PBEsol gives PtRb2C2 (P-3m1) a theoretical density of 5.035 g/cm3, a mean nearest-neighbor separation of 2.156 Å, a cell length a of 5.350 Å, a c lattice constant of 5.189 Å and an average nearest-neighbor distance at the 9-coordinate Rb site of 3.372 Å. In the lab, it shows a = 5.369, c = 5.224 Å (diffraction).
PBEsol predicts that HfSc3B8 (P6/mmm) has a theoretical density of 5.642 g/cm3, a mean nearest-neighbor separation of 2.038 Å, a cell length a of 6.259 Å, a c lattice constant of 3.469 Å, an average bond length from Hf to its 12 closest atoms of 2.502 Å and an average bond length from Sc to its 12 closest atoms of 2.505 Å.